Calculated properties

Task: estimate the r2SCAN result for Al5Ru3Ti [Imm2, No. 44] (at 5 GPa).
Answer: largest Ti–ligand distance in the first coordination shell 2.949 Å and relative change in volume ΔV/V_0 -3.346 %

Task: estimate the HSE06+D3(BJ) result for C10H24Cu2N4O8 [P-1, No. 2] (remark: not the ground state; doubtful).
Answer: average electron effective mass 5.41 m0

Task: estimate the HSE06+D3(BJ) result for TiSnPtSe6 [P3m1] (+2% uniaxial strain along [1-100], other dimensions held) (remark: doubtful).
Answer: theoretical minimum vertical band gap 0.560 eV

Q: What does WC give for Nb6AgPd3 [Amm2]?
A: The theoretical bandgap energy is 0.00 eV.

Task: estimate the HSE06 result for AuKRbP [P21/m, No. 11].
Answer: theoretical bandgap energy 1.51 eV

Task: estimate the r2SCAN result for Al2SSeTe [P1, No. 1].
Answer: volume 26.8 Å³ per atom

Q: What does r2SCAN give for NiBaO3 [Pm-3m, No. 221] (remark: doubtful)?
A: The net magnetization is 0.28 Bohr magnetons per atom.

Q: What does HISS give for SnGeSeTe [R3m, No. 160]?
A: The theoretical minimum vertical band gap is 0.655 eV.

Task: estimate the r2SCAN result for MoV2O8 [Cmm2, No. 35] (-1% biaxial strain in the (010) plane).
Answer: volume 12.8 Å³ per atom
Measurements on unstrained MoV2O8 (Cmm2) find a volume of 13.18 Å³/atom (diffraction).

Q: What does SevenNet-l3i5 (machine-learned potential) give for AlRu5Ti4 [P4/mmm, No. 123] (+2.4% uniaxial strain along [100])?
A: The volume is 14.6 Å³ per atom.

Task: estimate the rVV10 result for C2H6Cd [P21/c].
Answer: theoretical bandgap energy 3.44 eV

Q: What does PBEsol give for Zn5CdS6 [R3, No. 146] (+4.5% uniaxial strain along [11-20])?
A: The volume is 20.4 Å³ per atom.